Simulation summary

## ordered Ba₀.₅Ca₀.₅ZrO₃ [Amm2]
SevenNet-0 (machine-learned potential) results
volume per atom: 15 A^3/atom

## GaB₂P₃ [Cmc2₁], under biaxial strain of +1.2% in the (100) plane
CHGNet 0.3.0 (machine-learned potential) results
volume per atom: 14 A^3/atom

## Hf₃Ge₂ [P4/mbm], [110] axis strained uniaxially by +2.4%
GGA-PBEsol results
volume per atom: 18 A^3/atom

## cubic CaF₂
PBE+D3(BJ) results
volume per atom: 14 A^3/atom
observed: volume = 13.59 Å³/atom (diffraction)